[r2SCAN+rVV10] tetragonal digallium pentatelluride in I4/m, no. 87: G = 21 GPa, E = 49 GPa
[r2SCAN+rVV10] LiAlGeTe4 in I-4, neutral Te vacancy, Te-rich: defect formation enthalpy ΔHf = 1.89 eV
[r2SCAN+rVV10] monoclinic Hg2BeTe3 in Cc, no. 9: volumetric mass density = 7.33 g/cm3, energy relative to the most stable decomposition products = 17 meV/atom, E_coh = 2.37 eV/atom
[the study of a defect (r2SCAN+rVV10, against HSE06's band edges)] tetragonal BaMgBiF in P4/nmm, no. 129, Cs on the Ba site (CsBa): mid-gap defect formation energy in the most favourable chemical-potential limit = 0.62 eV
[r2SCAN meta-GGA] triclinic K24Ag7LaF48 in P-1, no. 2: volume = 16.8 Å³/atom
[r2SCAN+rVV10] monoclinic BiScTe3 in P21/m, no. 11: volume = 33.4 Å³/atom
[r2SCAN meta-GGA] (110) CsCl-type TiTc surface: Ead of F using r²SCAN = -2.312 eV
[DD-r2SCANH with spin-orbit coupling] TiSnO4 in P-421m: calculated Eg = 3.98 eV
[the study of a defect (r2SCAN+rVV10, against HSE06's band edges, with one trapped carrier's self-interaction removed)] orthorhombic ordered Ra2Ge0.5Si0.5S4 in Pmc21, no. 26, K on the Ra site (KRa): acceptor-related emission peak energy = 2.12 eV, mid-gap defect formation energy in the most favourable chemical-potential limit = -0.33 eV
[DFT (PBEsol)] V3S4 in P63/m: volumetric mass density = 4.20 g/cm3, energy relative to the most stable decomposition products = -18 meV/atom, density of states at the Fermi level = 0.51 per eV per atom
[r2SCAN+rVV10] Co2Ir in Cm, (001) surface: surface energy σ = 2.77 J/m²
[r2SCAN+rVV10] CaSnSe2 in P4/mmm: calculated Eg = 0.00 eV
[r2SCAN meta-GGA] monoclinic Fe3NiSi in C2/m, no. 12: net spin moment = 1.62 μB per atom
[r2SCAN+rVV10] triclinic H14SiC4N2F6 in P-1, no. 2: volume = 7.9 Å³/atom [lab value: volume = 8.58 Å³/atom (296 K, diffraction)]
[r2SCAN meta-GGA] tetragonal FePd4 in P4/mmm, no. 123: formation energy per atom = -0.13 eV/atom
[G0W0@r2SCAN] karrooite (magnesium dititanate): calculated Eg,dir − Eg (G0W0, no excitonic effects) = 0.05 eV
[r2SCAN meta-GGA] monoclinic LiCa2Ge2 in C2/m, no. 12: volumetric mass density = 3.36 g/cm3, energy relative to the most stable decomposition products = 20 meV/atom, E_coh = 3.34 eV/atom, density of states at the Fermi level = 0.37 per eV per atom
[HSE06 hybrid DFT] AlTaO4 in Cmmm: calculated minimum direct band gap = 3.49 eV
[r2SCAN meta-GGA] tetragonal PtCuIn4 in P4/mmm, no. 123: G = 34 GPa, E = 90 GPa
[r2SCAN+rVV10] trigonal Ti4SnSe8 in P-3m1, no. 164: calculated Eg = 0.00 eV
[the study of adsorption in BEEF-vdW (on RPBE's structures)] (001) tetragonal Zr2CuSb3 surface in P-4m2, no. 115: BEEF-vdW ensemble spread of the H* binding energy = 0.16 eV
[r2SCAN meta-GGA] orthorhombic Ti3Pd7 in Pmmm, no. 47: formation energy per atom = -0.60 eV/atom
[r2SCAN meta-GGA] (221) cubic ScNi3 surface in Pm-3m, no. 221: work function φ = 3.90 eV
[DFT (PBEsol)] orthorhombic strontium scandate in Pnma, no. 62: formation energy per atom = -3.44 eV/atom
[HSE06 hybrid DFT] monoclinic silver(I) oxalate in P21/c, no. 14: calculated minimum direct band gap = 4.06 eV, calculated band gap with SOC = 4.00 eV
[r2SCAN meta-GGA] CaLaCoNbO6 in Pc, neutral O vacancy: M_tot(with vacancy) − M_tot(pristine) = 0.93 μB
[r2SCAN meta-GGA] tetragonal ordered HgTe0.2Se0.8 in I-4m2, no. 119: bulk modulus = 46 GPa
[r2SCAN+U] (11-20) rhombohedral In3VO6 surface in R-3, no. 148: E_ads(H) on an anion = -0.70 eV
[r2SCAN meta-GGA] (10-11) hexagonal PrAuPb surface in P63/mmc, no. 194 (remark: perhaps lowered by a distortion): surface energy σ = 0.75 J/m²
[DFT (PBEsol)] orthorhombic Ca3Pd4Ge4 in Immm, no. 71: G = 46 GPa, E = 120 GPa
[r2SCAN+rVV10] As2Te2S in R-3m: volumetric mass density = 5.65 g/cm3, energy relative to the most stable decomposition products = 28 meV/atom, E_coh = 2.87 eV/atom
[r2SCAN meta-GGA] Ag3CuCl4 in Pmn21: formation energy per atom = -0.59 eV/atom